First-principles data

1. Ni<sub>2</sub>AuIn(10-10) slab (space group P6mm, no. 183), 5.8 Å thick layer: HSE06 hybrid DFT calculated band-gap energy 0.00 eV
2. RuIr<sub>2</sub>NiAl<sub>4</sub>(110) slab (space group P4mm, no. 99), 4.2 Å thick layer: HSE06 hybrid DFT calculated band-gap energy 0.00 eV
3. SrMgLaIn(110) slab (space group F-43m, no. 216), 8.4 Å thick layer: HSE03 calculated band-gap energy 0.00 eV
4. Ni<sub>2</sub>AgSi (space group P4/mmm, no. 123): DFT (PBEsol) calculated band-gap energy 0.00 eV
5. Nb<sub>4</sub>InTe<sub>4</sub>Se<sub>4</sub>(001) slab (space group F-43m, no. 216), 16.5 Å thick layer: HSE06 hybrid DFT calculated band-gap energy 0.00 eV
6. delafossite CuGaO2 (space group R-3m), (10-10) surface, 6.0 Å film: DFT (PBEsol) calculated band-gap energy 0.00 eV [observed: bulk CuGaO2 (R-3m): band gap 2.55 eV (powder, optical absorption)]
7. ordered GaAs<sub>0.5</sub>Sb<sub>0.5</sub> (space group P2<sub>1</sub>, no. 4): v2-sregTM calculated band-gap energy 0.00 eV [observed: GaAs0.5Sb0.5 (alloy, F-43m): band gap 0.81 eV]
8. SnB2O3F2 (space group P31m): HISS calculated band-gap energy 6.29 eV [observed: band gap 5.1 eV (powder, UV-vis reflectance)]
9. ScI<sub>3</sub> (space group R-3, no. 148), 2D sheet, 4 ML: rVV10 calculated band-gap energy 1.88 eV
10. CaMg<sub>5</sub>Ga<sub>2</sub> (space group Immm, no. 71): HSE06 hybrid DFT calculated band-gap energy 0.00 eV
11. Zn2CdS3 (space group Cmc21): r2SCAN meta-GGA calculated band-gap energy 2.28 eV
12. PtPd2Al (space group I4/mcm), (101) surface, 6.7 Å film: HSE06 hybrid DFT calculated band-gap energy 0.00 eV
13. BaBi<sub>2</sub>O<sub>6</sub>(11-20) slab (space group P-31m, no. 162), 8.4 Å thick layer: DFT-LDA calculated band-gap energy 0.64 eV [observed: bulk BaBi2O6 (P-31m): optical gap 1.93 eV (diffuse reflectance)]
14. PoHgSe<sub>2</sub> (space group C2/m, no. 12), 2D sheet, 1-layer: revTPSS calculated band-gap energy 1.65 eV
15. HgMoNi<sub>2</sub> (space group P4/mmm, no. 123): HSE06 hybrid DFT calculated band-gap energy 0.00 eV
16. NbPt<sub>4</sub>Pd<sub>2</sub>(100) slab (space group C2/m, no. 12), 8.7 Å thick layer: optPBE-vdW calculated band-gap energy 0.00 eV
17. MgZrPdAg(110) slab (space group F-43m, no. 216), 18.6 Å thick layer: DFT (PBEsol) calculated band-gap energy 0.00 eV
18. ScHfIr2 (space group P4/mmm), (110) surface, 4.4 Å film: DFT (PBEsol) calculated band-gap energy 0.00 eV
19. KMnSbI<sub>6</sub>(11-20) slab (space group P312, no. 149), 7.6 Å thick layer: HSE06 hybrid DFT calculated band-gap energy 3.24 eV
20. ZrS (space group P4/nmm, no. 129): HSEsol calculated band-gap energy 0.00 eV [observed: ZrS (NaCl type, Fm-3m): band gap 0 eV (a metal, no gap)]
21. MgPb3S3Se (space group Amm2): r2SCAN meta-GGA calculated band-gap energy 0.68 eV
22. Y<sub>4</sub>AgIn(110) slab (space group P4/mmm, no. 123), 10.0 Å thick layer: HSE06 hybrid DFT calculated band-gap energy 0.00 eV
23. Ba<sub>3</sub>LaO<sub>4</sub>(010) slab (space group C2/m, no. 12), 5.7 Å thick layer: HSE06 hybrid DFT calculated band-gap energy 0.00 eV
24. FeCo<sub>4</sub>Pt(10-10) slab (space group P6/mmm, no. 191), 6.9 Å thick layer: HSE06 hybrid DFT calculated band-gap energy 0.00 eV